compound & symmetry & case & functional & volume [Å³ per atom] & experiment \\
\hline
ordered GaSe$_{0.75}$S$_{0.25}$ & P3m1 & - & r2SCAN+D3(BJ) & 24 & - \\
K$_4$HgP$_2$ & R-3m & - & vdW-DF-cx & 34 & volume 35.78 Å³/atom (diffraction) \\
Au$_3$Cu$_7$ & C2/m & - & r²SCAN & 13 & - \\
xenon (Xe) & Im-3m & - & r2SCAN+D3(BJ) & 63 & - \\
Pb$_4$Cd$_2$Te$_5$Se & C2/m & -3% biaxial strain in the (001) plane & PBE0 & 31 & - \\
Ti10TaNb & C2/m & +2.4% biaxial strain in the (001) plane & r²SCAN & 18 & - \\
cubic antiperovskite Ca$_3$GeO & Pm-3m & +3% biaxial strain in the (001) plane & r²SCAN & 22 & unstrained Ca3GeO (Pm-3m): volume 21.14 Å³/atom (diffraction) \\
C$_{18}$H$_{16}$N$_4$O$_2$ & P-1 & at 6 GPa & rVV10 & 7 & C18H16N4O2 (P-1) at ambient pressure: volume 9.82 Å³/atom (293 K, diffraction) \\
ordered AlSe$_{0.25}$S$_{0.75}$ & Cm & - & rev-vdW-DF2 & 23 & - \\
TaNbPd & P4/nmm & -1.5% biaxial strain in the (001) plane & PBEsol & 16 & - \\
BaSr$_2$Ti$_3$O$_9$ & P-3m1 & +2.4% uniaxial strain along [11-20] & r²SCAN & 12 & - \\
RbAlPH & P6$_3$mc & - & revTPSS & 22 & - \\
CoAuInSb & Pmn2$_1$ & - & PET-OMat-S (machine-learned potential) & 20 & - \\
Dy2O3 & P-3m1 & - & PET-OMat-S (machine-learned potential) & 14 & Dy2O3 (Ia-3): volume 15.01 Å³/atom (diffraction) \\
1T'-molybdenum ditelluride & - & at 0.5 GPa & r2SCAN+D3(BJ) & 25 & MoTe2 (P63/mmc) at ambient pressure: volume 24.96 Å³/atom (diffraction) \\
Mg$_2$AuInS$_4$ & Pmm2 & - & PBEsol & 23 & - \\
Au5Zn3 & P4/mmm & +1% biaxial strain in the (001) plane & PBEsol & 16 & - \\
ordered NbSe$_{0.5}$S$_{0.5}$ & Cm & +1% biaxial strain in the (001) plane & r²SCAN & 17 & - \\
IrTi$_7$ & Fm-3m & - & PET-OMAD-S (machine-learned potential) & 16 & - \\
Ga$_3$Se$_3$S & R-3m & - & PBEsol & 21 & - \\
LaCoSn$_6$ & P4/mmm & at 1.5 GPa & PET-OMat-S (machine-learned potential) & 26 & - \\
YBO$_2$Se & Cmc2$_1$ & -1.2% uniaxial strain along [010] & MACE-MPA-0+D3(BJ) (machine-learned potential) & 19 & - \\
hexagonal-diamond germanium & P6$_3$/mmc & +1.5% biaxial strain in the (11-20) plane & MS-PBEl & 24 & unstrained Ge (Fd-3m): volume 22.64 Å³/atom (298 K, diffraction) \\
HfNb6C2N5 & Imm2 & at 16 GPa & PBEsol & 10 & - \\